Simulation summary

compound, symmetry, system, functional, remark, calculated lowest direct band-gap energy E_dir [eV], lab value
Cs2SrSnTe4, I-42m, -, DFT-HSE06, -, 2.259, -
monoclinic hafnia, -, -1% (010) biaxial strain, DFT-PBEsol, -, 4.104, "unstrained HfO2 (monoclinic, P21/c): smallest direct gap = 5.61 eV (powder, 300 K, diffuse reflectance)"
Sr2STe, P4/mmm, -, vdW-DF3-opt1, -, 1.778, -
PtCdH6, R-3, same cell size and shape as PdPtH6, DFT-r2SCAN, -, 2.792, -
SnHgAgCuS4, I-4, "(001) plane strained biaxially by +2.25%, remaining dimensions unchanged", B3PW91, -, 0.922, -
Rb2CaZnF6, Fm-3m, -, SCAN, -, 6.541, -
GaPtNb, F-43m, -, B1WC, -, 1.246, -
NbVO5, P4/nmm, at 9 GPa, B1WC, -, 3.086, -
InSc2N3, P-3m1, "+1% strain along [0001], no Poisson relaxation", GW (G₀W₀@r²SCAN), -, 3.256, -
SrIn2S2Se2, Cccm, -, HSE12, -, 3.255, -
CdAs2, I4122, -1.6% uniaxial strain along [110], M06-HF, -, 5.339, -
SnSi7, I-42m, "(001) plane strained biaxially by -3%, remaining dimensions unchanged", DFT-HSE06, -, 1.170, -
Ba2InO3Br, P4/nmm, -, SOGGA11-X, -, 5.707, -
Ga2Na2SeTe3, C2, -, DFT-PBEsol, -, 1.507, -
LiBiTe2, R-3m, -, DFT-r2SCAN, -, 1.463, -
alpha-tungsten hexachloride, -, external pressure of 8 GPa, revM11, -, 6.944, -
CaSiAs2, I-42d, -, MS-B86bl, -, 1.753, -
AlGaNP, Pmn21, -, MN12-SX, -, 0.569, -
InAuTe2, P1, "(001) plane strained biaxially by +1.6%, remaining dimensions unchanged", MS0, -, 1.062, -
CaSr2BaSe4, Cmmm, -1.5% (010) biaxial strain, GLLB-SC, -, 3.986, -
Pb3SnO4, I4mm, -, DFT-PBEsol, doubtful: it relaxed to a cell whose proportions differ from the given one's by over 8%, 1.887, -
AlCdPSe, R3m, same cell size and shape as CdAlAsSe, M06-2X, -, 4.271, -
YLiOS, P4/nmm, -, DFT-HSE06, -, 4.080, -
epsilon-indium monoselenide, -, -, HSE06+D3, -, 1.228, "band gap = 1.31 eV (4 K, near-band-edge photoluminescence peak)"